Computed values

| crystal | symmetry | case | theory | result | measured |
|---|---|---|---|---|---|
| AlLaO6SnTi | #216 | - | DFT-PBEsol | unit cell dimension a 7.679 Å; calculated density 6.284 g/cc; average distance from each atom to its closest neighbor 2.065 Å; shortest Sn–neighbor distance in the first coordination shell 2.715 Å; longest Sn bond length in the first coordination shell 2.715 Å | - |
| ordered WSn0.2Si1.8 | #42 | - | DFT (LDA) | N(E) within ~0.4 eV of E_F 0.158 states/eV per atom | - |
| hexagonal tungsten monocarbide | #187 | - | CHGNet 0.3.0 (machine-learned potential) | Voigt–Reuss–Hill shear modulus 63.29 GPa; Young's modulus E in the Hill approximation 173.6 GPa; single-crystal elastic constant C11 308.2 GPa; single-crystal elastic constant C12 153.0 GPa; single-crystal elastic constant C13 159.3 GPa; single-crystal elastic constant C33 517.6 GPa | shear modulus = 262 GPa (298 K), Young's modulus = 706 GPa (hexagonal), C11 = 720 GPa (single crystal), C12 = 254 GPa (single crystal, ultrasonic pulse-echo), C13 = 267 GPa (single crystal), C33 = 972 GPa (single crystal) |
| HfS8TiZr2 | #38 | - | SevenNet-l3i5 (machine-learned potential) | volume 23.8 A^3/atom | - |
| GaHf2Rh | #47 | - | DFT (LDA) | N(E) within ~0.2 eV of E_F 0.843 states/eV per atom; ⟨v_F⟩ 3.868 10⁵ m/s | - |
| LaZr3Si4 | Pm | -1.5% biaxial strain in the (001) plane | PET-MAD-S 1.6 (machine-learned potential) | volume 19.1 A^3/atom | - |
| NbN (niobium mononitride) | #225 | - | DFT-PBE | N(E) within ~0.2 eV of E_F 0.456 states/eV per atom; ⟨v_F⟩ 8.639 10⁵ m/s; Voigt–Reuss–Hill shear modulus 124.2 GPa; Young's modulus E in the Hill approximation 328.7 GPa; single-crystal elastic constant C11 645.1 GPa; single-crystal elastic constant C12 141.6 GPa | shear modulus = 165 GPa (Voigt average of elastic constants measured by neutron scattering), Young's modulus = 400 GPa (sound velocity), C11 = 608 GPa (295 K, neutron scattering), C12 = 134 GPa (295 K, neutron scattering) |
| Fe2HfO6Sr | #146 | +3% biaxial strain parallel to (0001), zero out-of-plane strain | DFT-PBE | net magnetic moment μ 0.00 μB/atom | - |
| BInK2O4 | #216 | - | HSE06@PBE | calculated E_g (direct) 3.766 eV | - |
| YScAlN3 | P3m1 | - | DFT-PBEsol | bulk modulus 203 GPa | - |
| O6RuSn2Ta | #225 | - | MACE-MPA-0 (machine-learned potential) | volume 13.2 A^3/atom | - |
| Ge2Si2Ti3Zr | #6 | P = 16 GPa | DFT-PBE | volume 14.8 A^3/atom | - |
| ZnSiO3 (zinc metasilicate) | #72 | - | DFT-PBE | unit cell dimension a 9.470 Å; lattice parameter b 11.01 Å; c-axis length 5.532 Å; calculated density 3.257 g/cc; average distance from each atom to its closest neighbor 1.702 Å | ZnSiO3 (ilmenite, R-3): density = 5.253 g/cm³ (X-ray density, powder X-ray diffraction) |
| ordered PbS0.75Te0.25 | #9 | P1 configuration, 42% heteroatomic pairs | PET-OMAD-S (machine-learned potential) | energy relative to the C2/m ordering -0.066 meV atom⁻¹ | - |
| S6Sn2Zr | - | two-dimensional structure | DFT-PBEsol | electron affinity 5.68 eV | - |
| Pb2ScNbO6 (PSN) | #25 | - | MACE-MPA-0 (machine-learned potential) | formation energy from the elements -2.40 eV atom⁻¹ | - |